Computed values

* Zr3PdNiCuAl3 (P-6), neutral zirconium vacancy, cell size N_atoms = 27: HISS electronic density of states near the Fermi level (within about 0.4 eV) 0.467 states/eV per atom
* Ti5C3P2 (R-3m), neutral titanium vacancy (site 1 of 3), cell size N_atoms = 40: r²SCAN electronic density of states near the Fermi level (within about 0.4 eV) 0.389 states/eV per atom
* Rb2VSe5(0 0 1) (C2), 9.8 Å thick film: HSE (remark: not the ground state; doubtful: the cell isn't fully relaxed) theoretical electronic band gap 0.87 eV
* Pb2SSe (Pmmm): HSE theoretical largest gap near E_F 0.780 eV, theoretical HOMO-LUMO gap 0.780 eV; vs expt.: PbS0.5Se0.5 (alloy, Fm-3m): band gap = 0.33 eV (300 K)
* CaAgRhH6 (F-43m), In substituting for Ca, 1 in 8: mBEEF (remark: doubtful: it includes the strain energy of another functional's geometry) substitutional energy 4.66 eV
* Bi4Se3O4 (Amm2): r²SCAN a 8.380 angstrom, b lattice parameter 3.925 angstrom, c-axis lattice parameter 13.27 angstrom
* Zr5TaSb2 (C2/c), neutral antisite tantalum on the zirconium sublattice (6-fold site), cell size N_atoms = 32: HSE12s electronic density of states near the Fermi level (within about 0.4 eV) 0.667 states/eV per atom
* Pt7Ni5 (P2/m), neutral nickel vacancy (next to 6 Ni and 6 Pt), cell size N_atoms = 24: r²SCAN average outward displacement of the defect's nearest neighbors -0.019 angstrom, greatest distance moved by any host atom 0.047 angstrom
* Zr5Te6 (P-3m1), bromine atom occupying a tellurium lattice site (site 3 of 3), 1 out of 18: LDA electronic density of states near the Fermi level (within about 0.4 eV) 0.629 states/eV per atom
* Tl3OAt (P63/mmc), neutral hydrogen in an interstitial position, cell size N_atoms = 30: GGA-PBEsol (remark: doubtful) theoretical largest gap near E_F 0.228 eV
* K4Ag3AuZr2S8 (C2): GGA-PBEsol average distance between Ag and its 4 nearest neighbours 2.547 angstrom, average distance between Au and its 4 nearest neighbours 2.527 angstrom
* CoMg3In (P4/mmm): rVV10 average volume per atom 23.1 Å^3/atom
* Ag3Al, (11-20) thin film, thickness ≈ 9 Å, Au substituted for the outermost Ag: GGA-PBEsol electronic density of states near the Fermi level (within about 0.2 eV) 0.309 states/eV per atom
* Nb3Ru5B2 (P4/mbm), phosphorus atom occupying a boron lattice site, 1 out of 8: r²SCAN a 9.486 angstrom, c-axis lattice parameter 2.992 angstrom, average of the 6 shortest interatomic distances from the doping site 2.249 angstrom, relative variation of the volume per atom 1.448 %
* Cd4SSe3 (Pmm2), chlorine atom occupying a sulfur lattice site, 1 out of 4: SevenNet-l3i5 (machine-learned potential) substitutional energy -0.49 eV
* Sn4Bi2P (R-3m): GGA-PBEsol (remark: without LO-TO splitting) top zone-centre optical mode 186 cm⁻¹
* YZnAsO (R-3m), (11-20) surface, 5.9 Å film: r²SCAN+D3(BJ)-ATM ionization potential 4.34 eV
* double perovskite Ba2HoNbO6(1 1 0), 8.9 Å thick film: MACE-MPA-0+D3(BJ) (machine-learned potential) γ_surf 1.60 J/m2
* Sr2UCu2S5 (C2/m): HSEsol net spin moment 0.20 μB/atom
* HfPtPd2 (Cmcm): r²SCAN+SOC electronic density of states near the Fermi level (within about 0.4 eV) 0.266 states/eV per atom
* Rb2NbBr2I4 (C2/m), selenium atom occupying an iodine lattice site (3-fold site), 1 out of 16: PET-OMAD-S (machine-learned potential) substitutional energy 0.05 eV
* Hf2Mo2C3Si (P3m1): LAK (remark: doubtful: it includes the strain energy of another functional's geometry) formation enthalpy -0.45 eV per atom
* ScAg2Zn (P4mm): optPBE-vdW electronic density of states near the Fermi level (within about 0.4 eV) 0.648 states/eV per atom
* Ta2Nb9 (C2/m), neutral niobium vacancy (site 3 of 5), cell size N_atoms = 33: GGA-PBEsol electronic density of states near the Fermi level (within about 0.4 eV) 1.321 states/eV per atom